| crystal | space group | system | theory | result | experiment |
|---|---|---|---|---|---|
| Ge₃O₈Pb | R3̄, No. 148 | - | GGA-PBEsol | bulk modulus 201 GPa | - |
| Cu₂MgS₂Se₂Si | Fmm2, No. 42 | - | r²SCAN | volume 20.2 Å³/atom | - |
| Cd₂HgMgTe₄ | P4̄2m, No. 111 | - | MACE-MPA-0 (machine-learned potential) | highest zone-centre vibration of the computed cell 216.4 cm⁻¹; energy of mixing from MgCd3Te4 and MgHg3Te4 in the P-43m structure 0.491 meV/atom | - |
| AsCa₂I₂Mg₂P | P2/m, No. 10 | - | HSE | mean electron effective mass 0.29 m_e | - |
| As₂In₆P₃Sb | C2/m, No. 12 | - | r²SCAN | bulk modulus 73 GPa | - |
| Ba4Cu | Pm-3m | - | r²SCAN | density of states within about 0.2 eV of the Fermi level 0.975 states/eV per atom; Drude plasma energy (mean over directions) 1.899 eV; resistivity times mean free path, ρλ (mean over directions) 51.81 10⁻¹⁶ Ω m² | - |
| InMgYZn₂ | I4̄m2, No. 119 | - | HSE | formation energy -0.34 eV/atom | - |
| CSe₂V₂ | R3̄m, No. 166 | keeping the Nb₂CSe₂ lattice | PBEsol+DMFT | largest lasting moment of a d shell in the paramagnet 0.161 μB; largest instantaneous moment of a d shell 1.796 μB; mass enhancement of the quasiparticles 1.230 | - |
| nickel germanide (NiGe) | P6/mmm, No. 191 | - | HSE | volume 13.8 Å³/atom | NiGe (Pnma): volume 13.40 Å³/atom (diffraction) |
| MgPt₆Sn | P4/mmm, No. 123 | - | HSE | density of states within about 0.2 eV of the Fermi level 0.512 states/eV per atom | - |
| Al₅As₂P₃ | R3m, No. 160 | - | GGA-PBEsol | lowest optical phonon at the zone centre (negative if imaginary) 58.06 cm⁻¹; mean electronic relative permittivity 8.756; long-wavelength refractive index (mean over directions) 2.959; birefringence (extraordinary less ordinary index) -0.002 | - |
| Sc₂Zn₃Zr | P4/mmm, No. 123 | - | r²SCAN | formation energy -0.38 eV/atom | - |